According to PBEsol, B1 MgSe has a mean electron mass of 0.28 electron masses.
According to r2SCAN, pentlandite-type FeCo8S8 (remark: doubtful: it includes the strain energy of another functional's geometry) has an energy of formation of -0.43 eV per atom.
At the r2SCAN+rVV10 level, a (100) film of ordered Hf0.5Ti0.5Si (ca. 7 Å thick, in the ordered crystal's own setting) shows a work function of 3.83 eV.
According to MACE-MPA-0 (machine-learned potential), the (110) surface of ScVAl2 (Pmmm, orthorhombic) (slab thickness = 9.1 Å) has a surface energy of 1.18 J/m².
According to PBEsol, Fe (Fm-3m, cubic) (remark: doubtful) has a volume of 9.9 Å³ per atom. Measurements on it find a volume of 11.58 Å³/atom (diffraction).
According to r2SCAN, Al substituting for Cd (Al_Cd) (next to 4 Se) in ordered CdSe0.75Te0.25 (Pmm2, orthorhombic) (doped with 6.25% aluminum) has a theoretical widest gap near the Fermi level of 0.793 eV and a theoretical gap between filled and empty levels of 0.000 eV.
According to PET-OMat-S (machine-learned potential), Cd4SeS2Te (Pmm2) has an energy of formation of -0.57 eV per atom.
At the PBE level, the (10-10) surface of ordered Hf0.5Zr0.5C (R-3m, rhombohedral) (slab thickness = 3.8 Å) shows an ionization potential of 3.34 eV.